{"formula": "wurtzite InSb", "xc": "DFT (PBEsol)", "remark": "doubtful", "elastic constant C44 [GPa]": 16.38, "Poisson's ratio (Hill average)": 0.304, "Vickers hardness (empirical estimate) [GPa]": 2.917, "longitudinal speed of sound in a polycrystal [km/s]": 3.476, "transverse speed of sound in a polycrystal [km/s]": 1.845, "elastic Debye temperature [K]": 188.4, "measured": "InSb (F-43m): Poisson's ratio = 0.298 (isotropic average of measured elastic constants), Knoop hardness = 2.2 GPa, longitudinal speed of sound = 3.4 km/s, transverse speed of sound = 1.91 km/s (293 K), Debye temperature = 202 K"}
{"formula": "tetragonal NbSi3C4", "sg": "P-4m2, #115", "xc": "MACE-MPA-0 (machine-learned potential)", "elastic constant C44 [GPa]": 56.59, "Poisson's ratio (Hill average)": 0.323, "longitudinal speed of sound in a polycrystal [km/s]": 8.197, "transverse speed of sound in a polycrystal [km/s]": 4.196, "elastic Debye temperature [K]": 622.0}
{"formula": "L12 VRh3", "xc": "r2SCAN meta-GGA", "elastic constant C44 [GPa]": 213.3, "Poisson's ratio (Hill average)": 0.245, "longitudinal speed of sound in a polycrystal [km/s]": 6.763, "transverse speed of sound in a polycrystal [km/s]": 3.928, "elastic Debye temperature [K]": 545.9}
{"formula": "hexagonal Ga3V3N8", "sg": "P-6, #174", "xc": "PET-OMAD-S (machine-learned potential)", "elastic constant C44 [GPa]": 35.02, "Poisson's ratio (Hill average)": 0.379, "longitudinal speed of sound in a polycrystal [km/s]": 6.962, "transverse speed of sound in a polycrystal [km/s]": 3.073, "elastic Debye temperature [K]": 441.2}
{"formula": "fcc Cu", "xc": "AM05", "elastic constant C44 [GPa]": 94.84, "Poisson's ratio (Hill average)": 0.336, "longitudinal speed of sound in a polycrystal [km/s]": 5.104, "transverse speed of sound in a polycrystal [km/s]": 2.539, "elastic Debye temperature [K]": 377.6, "measured": "C44 = 75.4 GPa (cubic, single crystal, 298 K), Poisson's ratio = 0.35 (fcc), longitudinal speed of sound = 4760 m/s (fcc), transverse speed of sound = 2260 m/s, or 2.26 km/s (mean value), Debye temperature = 320 K (fcc, 298 K, calorimetric)"}
{"formula": "beta-brass (CuZn)", "xc": "DFT (PBE)", "elastic constant C44 [GPa]": 80.66, "Poisson's ratio (Hill average)": 0.375, "measured": "C44 = 82.2 GPa (beta-brass, single crystal, 298 K, ultrasonic pulsing), Poisson's ratio = 0.356 (298 K, adiabatic, Hill average of single-crystal elastic constants, ultrasonic)"}
{"formula": "InGaP2", "sg": "P3m1", "xc": "MACE-MPA-0 (machine-learned potential)", "elastic constant C44 [GPa]": 28.80, "Poisson's ratio (Hill average)": 0.299, "Vickers hardness (empirical estimate) [GPa]": 4.787, "longitudinal speed of sound in a polycrystal [km/s]": 5.072, "transverse speed of sound in a polycrystal [km/s]": 2.718, "elastic Debye temperature [K]": 314.0}
{"formula": "AlB2-type WB2", "xc": "PET-OMat-S (machine-learned potential)", "elastic constant C44 [GPa]": 108.0, "Poisson's ratio (Hill average)": 0.313, "longitudinal speed of sound in a polycrystal [km/s]": 5.716, "transverse speed of sound in a polycrystal [km/s]": 2.982, "elastic Debye temperature [K]": 479.1}
{"formula": "trigonal Cd3ZnTe4", "sg": "P3m1, #156", "xc": "Stillinger-Weber (force field)", "elastic constant C44 [GPa]": 17.02}
{"formula": "hexagonal VNb5N6", "sg": "P-6m2, #187", "xc": "PET-OMat-S (machine-learned potential)", "elastic constant C44 [GPa]": 135.7, "Poisson's ratio (Hill average)": 0.287, "longitudinal speed of sound in a polycrystal [km/s]": 8.195, "transverse speed of sound in a polycrystal [km/s]": 4.482, "elastic Debye temperature [K]": 677.8}
{"formula": "Y3AlN4", "sg": "R-3m", "case": "on the lattice of Y3ScN4", "xc": "SevenNet-0 (machine-learned potential)", "elastic constant C44 [GPa]": 68.20}
{"formula": "AsSbSeTe2", "sg": "R3m", "xc": "PET-MAD-S 1.6+D3(BJ) (machine-learned potential)", "elastic constant C44 [GPa]": 16.36, "Poisson's ratio (Hill average)": 0.265, "longitudinal speed of sound in a polycrystal [km/s]": 2.938, "transverse speed of sound in a polycrystal [km/s]": 1.660, "elastic Debye temperature [K]": 179.6}